First-principles data

wurtzite AlP (P63mc), (10-10) surface, 16.7 Å film
functional: AM05
VBM depth below vacuum: 5.52 eV

beta-Si3N4 (P63/m), (0001) surface, 4.4 Å film
functional: PBE
VBM depth below vacuum: 5.83 eV

rhombohedral GeSe (R3m), sheet, 1 layer
functional: LDA
remark: doubtful
VBM depth below vacuum: 6.10 eV
observed: GeSe (orthorhombic layered, Pnma): ionisation energy 5.48 eV (XPS)

GeSi3 (Cmcm), (001) surface, 3.9 Å film, hydrogen-capped
functional: PBE
VBM depth below vacuum: 5.09 eV

InGaS2 (No. 186), freestanding sheet, 1 layer
functional: PBE+D3
remark: doubtful
VBM depth below vacuum: 6.53 eV

HgZnS2(11-20) surface (No. 160), 5.9 Å film
functional: PBEsol
VBM depth below vacuum: 5.85 eV

2H-SnS2 (P-3m1), sheet, 2 layers
functional: r2SCAN+D3(BJ)
VBM depth below vacuum: 7.07 eV
observed: SnS2 (P-3m1): ionisation energy 6.44 eV (single crystal, 300 K, slight surface contamination, possible band bending, XPS)

ZrSSe (No. 156), freestanding sheet, 4 layers
functional: rSCAN
remark: doubtful
VBM depth below vacuum: 6.17 eV

AgCl, (001) film, about 11 Å thick, with Li for the outermost Ag
functional: PBE0@PBE
VBM depth below vacuum: 6.83 eV

BeZnO2(11-20) surface (No. 156), 4.5 Å film
functional: HSE06
VBM depth below vacuum: 7.31 eV

Cs2NaBr3(11-20) surface (No. 164), 7.1 Å film
functional: HSE06@PBE
VBM depth below vacuum: 6.18 eV

GeO2, (001)-oriented slab, about 9 Å thick, with S for the outermost O
functional: HSE06
VBM depth below vacuum: 7.75 eV

MoSeTe (No. 186), freestanding sheet, 1 layer
functional: rVV10
remark: doubtful
VBM depth below vacuum: 4.91 eV

InAlS3 (No. 8), freestanding sheet, 2 layers
functional: PBE+D3(BJ)
remark: doubtful
VBM depth below vacuum: 6.51 eV

wurtzite ZnTe (P63mc), (10-10) surface, 14.8 Å film
functional: HSE06@PBE
VBM depth below vacuum: 5.60 eV
observed: ZnTe (F-43m): ionisation energy 5.79 eV

Sb2S3, freestanding sheet
functional: SCAN
VBM depth below vacuum: 5.66 eV

WMoS2Se2 (No. 6), freestanding sheet, 2 layers
functional: HSE06@PBE
remark: doubtful
VBM depth below vacuum: 5.95 eV

NaBiS2(11-20) surface (No. 166), 4.0 Å film
functional: PBEsol
VBM depth below vacuum: 4.88 eV

3C-SiC (F-43m), (110) surface, 10.8 Å film, hydrogen-capped
functional: PBEsol
VBM depth below vacuum: 5.07 eV

Te2GeO6(010) surface (No. 14), 6.9 Å film
functional: HSE06@PBE
VBM depth below vacuum: 7.41 eV

H2NiO2 (No. 164), freestanding sheet, 2 layers
functional: LDA+U
VBM depth below vacuum: 3.40 eV

rutile TiO2(001) surface, 4.4 Å film
functional: PW91
VBM depth below vacuum: 5.24 eV
observed: ionisation energy 7.57 eV (single crystal, (001) face, UPS work function plus XPS valence-band edge)

wurtzite GaP(10-10) surface, 13.3 Å film
functional: PW91
VBM depth below vacuum: 5.32 eV
observed: GaP (F-43m): ionisation energy 6.01 eV

V2MnCoSb2(11-20) surface (No. 160), 8.3 Å film
functional: LDA
remark: doubtful
VBM depth below vacuum: 4.30 eV

Rb2CaH4, (001)-oriented slab, about 15 Å thick, with F for the outermost H
functional: PBEsol
VBM depth below vacuum: 3.66 eV

Na2PS3(110) surface (No. 12), 16.7 Å film
functional: PBEsol
VBM depth below vacuum: 4.97 eV

SnSiO4(100) surface (No. 4), 9.3 Å film
functional: PBE+D3(BJ)
VBM depth below vacuum: 8.09 eV

In2SeS (No. 160), freestanding sheet, 1 layer
functional: PBE+D3
remark: doubtful
VBM depth below vacuum: 6.30 eV

CuInPI (R3m), (11-20) surface, 18.6 Å film
functional: HSE06+D4
VBM depth below vacuum: 5.47 eV

LaSO (Cmce), (110) surface, 13.4 Å film
functional: PBEsol
VBM depth below vacuum: 3.39 eV

In3P2As (Imm2), (010) surface, 6.4 Å film
functional: PBE
VBM depth below vacuum: 5.02 eV

Ga3As2Sb(100) surface (No. 44), 4.1 Å film
functional: PBEsol
VBM depth below vacuum: 5.07 eV